compound; space group; system; theory; remark; result; measured
trigonal CaMg5P4(11-20); P-3m1, no. 164; 6.3 Å thick; HSE; -; theoretical E_g 1.6 eV; -
HgZnSSe; P2221; (110) surface, 16.3 Å film; GGA-PBEsol; -; electron affinity χ 4.7 eV; -
cubic S8Sc6Zr; Fm-3m, no. 225; -; DFT-LDA; -; DOS within ~0.4 eV of E_F 0.502 states/eV per atom; -
hexagonal Ir3La7; P6_3mc, no. 186; Ir_La^0 center (site 3 of 3), 40-atom supercell; HSE; -; DOS within ~0.4 eV of E_F 0.795 states/eV per atom; -
Pd4AuCu; P4/mmm; (101) surface, 10.7 Å film; r²SCAN; -; theoretical E_g 0.0 eV; -
Zr2Co; I4/mcm; -; GGA-PBEsol; -; formation energy -0.3 eV/atom; formation enthalpy -79.19 kJ/mol (298 K, direct synthesis calorimetry)
monoclinic Al4Fe8U; C2/m, no. 12; Al_Fe^0 center (site 2 of 2), 26-atom supercell; MS0; doubtful; "DOS within ~0.4 eV of E_F 0.661 states/eV per atom; DOS spin polarization near E_F -27.10 %; total spin moment per cell 23.84 Bohr magnetons; largest local spin magnetic moment μ_spin 2.677 Bohr magnetons"; -
WSTe; Pmma; sheet, 3 layers; r2SCAN+D3(BJ); -; theoretical E_g 1.0 eV; -
rhombohedral Ag2BaGa4Pd(10-10); R-3m, no. 166; 5.1 Å thick; HSE; -; theoretical E_g 0.0 eV; -
Y2PdCuAl4; Amm2; (010) surface, 10.6 Å film; optPBE-vdW; -; DOS within ~0.2 eV of E_F 0.521 states/eV per atom; -
Ba4Se2IBr; P2/m; S substituting for Se (site 2 of 2), 1 in 8; BEEF-vdW; -; DOS within ~0.4 eV of E_F 0.475 states/eV per atom; -
rhombohedral CrGa2O6Sc; R3, no. 146; -; LDA+U; -; largest local spin magnetic moment μ_spin 2.829 Bohr magnetons; -
orthorhombic MoSi2Ta3(110); Fmm2, no. 42; 6.5 Å thick; GGA-PBEsol; -; surface energy σ 2.7 J m-2; -
KPZn; -; slab cut parallel to the (11-20) plane, ~10 Å thick, indexed on the ordered crystal's axes, outermost K replaced by Rb; HSE; -; electron affinity χ 2.0 eV; -
BaSn2F5I; Pmma; neutral Ba vacancy, 36-atom cell, from the pure elements; GGA-PBEsol; -; formation energy 8.7 eV; -
orthorhombic ordered Cd0.5Zn0.5O(010); Pna2_1, no. 33; 10.3 Å thick; HSE; -; surface energy σ 0.9 J m-2; -
rhombohedral C2Nb3(0001); R-3c, no. 167; 7.5 Å thick; r²SCAN; -; surface energy σ 3.4 J m-2; -
Ga4S2SeTe; -; atomically thin sheet; GGA-PBEsol; doubtful; valence band maximum below the vacuum level 5.6 eV; -
tetragonal ILaO4SbY; I4/mmm, no. 139; -; SevenNet-l3i5 (machine-learned potential); -; formation energy -2.6 eV/atom; -
tetragonal Rh3ScY2; P4/mmm, no. 123; Cd_Sc center, site fraction 1/4; GGA-PBEsol; -; DOS within ~0.4 eV of E_F 0.427 states/eV per atom; -
V8Sn; I4/mmm; (101) surface, 8.6 Å film; DFT-LDA; doubtful: it includes the strain energy of another functional's geometry; surface energy σ 2.6 J m-2; -
tetragonal LaMgSn(100); P4/nmm, no. 129; 9.2 Å thick; GGA-PBEsol; -; DOS within ~0.2 eV of E_F 0.899 states/eV per atom; -
orthorhombic AlCsSe2(110); Ama2, no. 40; 8.3 Å thick; GGA-PBEsol; -; electron affinity χ 2.8 eV; -
hexagonal Co3Ti(0001); P6_3/mmc, no. 194; 6.2 Å thick; GGA-PBEsol; -; WF 4.9 eV; -